Simulation summary

Crystal & Space group & System & Functional & Remark & Result & measured \\
\hline
Na2Ga2GeS6 & Fdd2, #43 & on the r2SCAN structure & G0W0 from r²SCAN & - & calculated smallest valence-to-conduction band separation at the same k-point 4.56 eV & band gap = 3.29 eV (orthorhombic) \\
TiBe12 & I4/mmm, #139 & - & revPBE+D3 & - & V/N 7.8 A^3/atom & - \\
otavite (CdCO3) & R-3c, #167 & - & DFT-PBE & - & incompressibility 89 GPa & bulk modulus = 98 GPa (powder, 295 K, X-ray P-V data to 7.3 GPa) \\
ordered Ba0.6Sr0.4TiO3 & C2/m, #12 & on the r2SCAN structure & r²SCAN with independent particles and HSE06's gap, at long wavelengths & - & refractive index 2.28; optical anisotropy Δn 0.00185 & Ba0.6Sr0.4TiO3 (alloy, Pm-3m): refractive index = 2.25 (film, at 800 nm, Mn-doped) \\
A-type Pr2O3 & P-3m1, #164 & - & HSE06+D3 & 4f levels left out & calculated bandgap 5.24 eV & band gap = 3.8 eV (hexagonal) \\
BaMn2As2 & I4/mmm & - & r²SCANh & - & V/N 23.9 A^3/atom & - \\
tetragonal MgF2 & - & on the r2SCAN structure & TASK & - & calculated bandgap 11.01 eV & band gap = 12.0 eV \\
mixed-valence perovskite CsAuCl3 & - & - & rev-vdW-DF2 & - & V/N 29.7 A^3/atom & volume = 30.49 Å³/atom (diffraction) \\